Calculated properties

Compound & Space group & Case & Functional & Remark & Highest zone-center phonon frequency [cm-1] & measured \\
\hline
strontium peroxide (SrO$_{2}$) & Cmcm & - & LDA & without LO-TO splitting & 915 & SrO2 (I4/mmm): highest zone-centre phonon = 865 cm⁻¹ (powder, Raman) \\
hexagonal zirconium monoxide & - & - & optPBE-vdW & without LO-TO splitting & 511 & - \\
RhLaGe & P$\bar{6}$m2 & - & HSE06 & without LO-TO splitting & 217 & - \\
CoKO$_{2}$ & P4/nmm & under biaxial strain of +2% in the (001) plane & PET-OMat-S (machine-learned potential) & not the ground state; without LO-TO splitting & 752 & - \\
InAu$_{3}$Sb & P$\bar{6}$m2 & - & HSE06 & without LO-TO splitting & 134 & - \\
scandium(III) telluride (Sc$_{2}$Te$_{3}$) & R$\bar{3}$c & - & r2SCAN & without LO-TO splitting & 262 & - \\
GaMnTi & I4mm & - & PET-OMat-S (machine-learned potential) & without LO-TO splitting & 317 & - \\
La2O3 & R-3c & - & PET-OMAD-S (machine-learned potential) & without LO-TO splitting & 470 & La2O3 (P-3m1): highest zone-centre phonon = 408 cm⁻¹ (single crystal, Raman spectroscopy) \\
Co$_{2}$CaO$_{6}$ & P$\bar{3}$1m & +2.25% [11$\bar{2}$0] uniaxial strain, lateral dimensions fixed & r2SCAN & doubtful: the cells may differ in a second way, such as a distortion that only some of them made, so their differences needn't come from the stated change; without LO-TO splitting & 677 & - \\
KNa2CuO2 & I4mm & - & PBEsol & without LO-TO splitting & 624 & - \\
Heusler AlCo$_{2}$Nb & Fm$\bar{3}$m & - & HSE03 & without LO-TO splitting & 313 & - \\
GaKGeBrCl$_{5}$ & P1 & - & PBEsol & without LO-TO splitting & 282 & - \\